DFT results

formula  symmetry  method  theoretical Eg [eV]  experiment
trigonal Li₆O₂(O₂)  P3₁  r2SCAN  4.33  -
ilmenite-type MgGeO3  R-3  HSE06  6.01  MgGeO3 (Pbca): optical gap = 5.68 eV (polycrystal, 295 K, diffuse reflectance)
tetragonal SrSn₂Br₂F₄  I4/mmm  HSE06  2.98  -
tetragonal La₂SnS₄  I-42d  HSE06 with spin-orbit coupling  2.19  -
monoclinic AgHg₂Te₂I  Cm  HSE06+D3  0.66  -
trigonal LaTaSiO₆  P312  HSE06  5.30  -
KAuMoO4  C2/c  HSE06  3.65  -
trigonal Li₂B₃N₃Br₂  P321  HSE06  4.96  -